Simulation summary

formula & symmetry & system & theory & remark & result & measured \\
\hline
monoclinic GeHf$_2$N$_4$ & Pm & - & GGA-PBEsol & doubtful & directional harmonic mean hole mass ⟨1/m$_h$*⟩⁻¹ 2.060 m0 & - \\
rock salt indium mononitride & Fm$\bar{3}$m & - & r²SCAN & without LO-TO splitting & maximum zone-center phonon frequency (no LO-TO splitting) 284 1/cm & InN (F-43m): highest zone-centre phonon 457 cm⁻¹ (film, Raman scattering) \\
WMo & R-3m & - & LDA & - & volume 16 Å^3/atom & - \\
Hf$_3$SnSSe$_7$ & - & free-standing 2D crystal & MACE-MPA-0 (machine-learned potential) & - & ΔE$_f$ -1.1 eV atom⁻¹ & - \\
tetragonal ordered Ga$_{0.875}$Al$_{0.125}$As & P$\bar{4}$m2 & - & GGA-PBEsol & - & volume 23 Å^3/atom & - \\
fluorite-type PtGa2 & Fm-3m & on the lattice of PtAl2 & GGA-PBE & - & incompressibility 136 GPa & - \\
B1 cadmium monosulfide & - & - & PBE+D3 & - & calculated bandgap energy 0.3 eV & CdS (P63mc): band gap 2.4 eV (295 K) \\
orthorhombic Ca$_2$ZrTiO$_6$ & Pmm2 & - & GGA-PBE & - & volume 14 Å^3/atom & - \\
Ti2NbCu3 & P3m1 & at 15 GPa & GGA-PBE & doubtful: the k-mesh, or the interpolation on it, may be too coarse & density of electronic states g(E) within roughly 0.2 eV on either side of the Fermi level 0.949 states/eV per atom & - \\
hexagonal TiReSe$_4$ & P$\bar{6}$m2 & in the WReSe$_4$ lattice & PBE+D3(BJ) & - & density of electronic states g(E) within roughly 0.2 eV on either side of the Fermi level 0.777 states/eV per atom; spin polarization near the Fermi level 12.02 % & - \\
CoCuAl & Fmmm & - & GGA-PBEsol & - & volume 12 Å^3/atom & - \\
rhombohedral Cs$_2$ZrBr$_3$I$_3$ & R3m & ε$_{biax}$ = +2% in the (0001) plane & TPSS & - & calculated E$_g$^dir 2.253 eV & - \\
monoclinic ordered Hf$_{0.25}$Zr$_{0.75}$N & C2/m & +2.4% [100] uniaxial strain, lateral dimensions fixed & vdW-DF-cx & - & density of electronic states g(E) within roughly 0.4 eV on either side of the Fermi level 0.320 states/eV per atom & - \\
monoclinic ordered Ge$_{0.5}$Si$_{0.5}$O$_2$ & C2/m & - & r²SCAN & - & calculated bandgap energy 4.7 eV & - \\
tetragonal ordered Al$_{0.5}$Ga$_{0.5}$N & P4/mmm & in the ScGaN$_2$ lattice & GGA-PBEsol & - & mean nearest-neighbor separation 2.179 Å; Al-site bond length averaged over the 6 nearest neighbours 2.185 Å & - \\
Fe2Pt3Co3 & Cmmm & at 20 GPa & MACE-MPA-0 (machine-learned potential) & - & volume 12 Å^3/atom & - \\
InGaNSb & Pmm2 & - & r2SCAN+rVV10 & doubtful: it includes the strain energy of another functional's geometry & ΔE$_f$ 0.0 eV atom⁻¹ & - \\
rhombohedral Zn$_2$WGeO$_6$ & R3 & - & PET-OMAD-S (machine-learned potential) & - & volume 12 Å^3/atom & - \\
monoclinic silicon(IV) bromide & P2$_1$/c & at p = 0.5 GPa & PBEsol+D3(BJ) & - & electron effective mass 1.14 m0 & - \\
wurtzite gallium monoarsenide & P6$_3$mc & - & PW91 & - & volume 24 Å^3/atom & GaAs (F-43m): volume 22.59 Å³/atom (diffraction) \\
trigonal AlB$_3$N$_4$ & P3m1 & ε$_{biax}$ = +2% in the (11$\bar{2}$0) plane & PET-MAD-S 1.6 (machine-learned potential) & - & energy relative to the unstrained structure 13.61 meV per atom; average of the two in-plane principal stresses (tension taken as positive) 14.93 GPa & - \\
orthorhombic CsCNTe & Pnma & - & GGA-PBEsol & - & volume 30 Å^3/atom & - \\
Hf2S3Se & P3m1 & - & SevenNet-l3i5+D3(BJ) (machine-learned potential) & - & volume 22 Å^3/atom & - \\
cubic SrHfO3 & Pm-3m & - & GGA-PBEsol & - & volume 14 Å^3/atom & - \\